When the Sr-Cu-Ga compound Sr3Cu9Ga2 (Immm, No. 71) is calculated with r²SCAN, the interband ε2 (0.5 eV) is 82, the interband ε2 (0.75 eV) is 46, the interband ε2 (1 eV) is 29, the interband ε2 (1.25 eV) is 21, the interband ε2 (1.5 eV) is 15 and the interband ε2 (2 eV) is 9.7.

We ran r2SCAN+rVV10 on the cesium strontium arsenide CsSrAs (Pnma, No. 62) and found that its theoretical band gap is 1.88 eV.

When the thallium magnesium manganese telluride TlMgMnTe3 (P21/m, No. 11) is calculated with r2SCAN+rVV10, the band centre from the valence band top (filled shells, Te 5s) is -10.94 eV, the electrons per atom (filled shells, Te 5p) is 4.8 and the band centre from the valence band top (filled shells, Te 5p) is -2.38 eV.

When C19H11NO2RuS (P-1, No. 2) is calculated with r2SCAN+rVV10, the mean Bader basin volume (N) is 11.8 Å³, the mean Bader basin volume (H) is 6.5 Å³, the mean Bader basin volume (Ru) is 13.2 Å³, the mean Bader basin volume (C) is 10.7 Å³, the mean Bader basin volume (O) is 19.5 Å³ and the mean Bader basin volume (S) is 22.8 Å³.

Measurements on C5H5NS (P21/c) find a volume of 11.14 Å³/atom (223 K, diffraction). When C5H5NS (P21/c) is calculated with r2SCAN+rVV10, the volume is 10.2 Å³/atom.

We ran r2SCAN+U on PuBrF (P4/nmm, No. 129) and found that its electrons per atom (filled shells, Pu 6d) is 0.9, its band centre from the Fermi level (filled shells, Pu 6d) is -6.76 eV, its electrons per atom (filled shells, Pu 5f) is 5.9, its band centre from the Fermi level (filled shells, Pu 5f) is -0.45 eV, its electrons per atom (filled shells, Br 4p) is 5.2 and its band centre from the Fermi level (filled shells, Br 4p) is -5.70 eV.

We ran r²SCAN on Mg3NiIn (Pmma) and found that its resistivity times mean free path along worst axis is 20.2 ×10⁻¹⁶ Ω m².

When CsSc(CO3)2 (C2/c) is calculated with r²SCAN, the field gradient Vzz (Cs) is 7.15 ×10²¹ V/m², the field gradient's asymmetry (Cs) is 0.49, the quadrupole coupling size (Cs) is 0.593 MHz, the highest NQR line (Cs) is 0.124 MHz, the field gradient Vzz (Sc) is -2.41 ×10²¹ V/m² and the field gradient's asymmetry (Sc) is 0.19.

We ran r2SCAN+rVV10 on the gallium telluride Ga2Te3 (Imm2, No. 44) and found that its hydrostatic bulk modulus is 29.8 GPa.

We ran r²SCAN on BaLuF5 (C2/c) and found that its energy above hull is 0.0 meV/atom, its cohesive energy is 5.88 eV/atom and its density is 6.64 g/cm³.

When the barium strontium lead bromide BaSrPb2Br8 (Pmmm, No. 47) is calculated with r2SCAN+rVV10 shifted to the HSE06 gap, the refractive index at 589 nm (along a) is 2.13, the refractive index at 589 nm (along b) is 2.12 and the refractive index at 589 nm (along c) is 2.13.

We ran r²SCAN on the Hf-Ti-Ni compound HfTi2Ni2 (P4/mbm, No. 127) and found that its wavelength (dip in reflectance) is 440 nm and its reflectance (dip in reflectance) is 50 %.

We ran r²SCAN on Zr6GeTe2 (P-62m, No. 189) and found that its states at the Fermi level is 0.70 per eV per atom.

When the barium uranium plutonium oxide Ba4UPu3O12 (C2/m, No. 12) is calculated with HSE, the theoretical least direct gap is 0.64 eV.

When Zn3MnS4 (Pmn21) is calculated with HSE, the theoretical least direct gap is 3.41 eV.

When K2NpPuS4 (P2/m) is calculated with r2SCAN+rVV10, the electron density of states mass is 6.4 m_e, the effective density of conduction states at 300 K is 4.1e+20 per cm³, the distance to the next conduction band of its spin is 0.09 eV, the distance to the conduction bottom of the other spin is 0.86 eV, the hole mass is 1.0 m_e and the hole density of states mass is 1.5 m_e.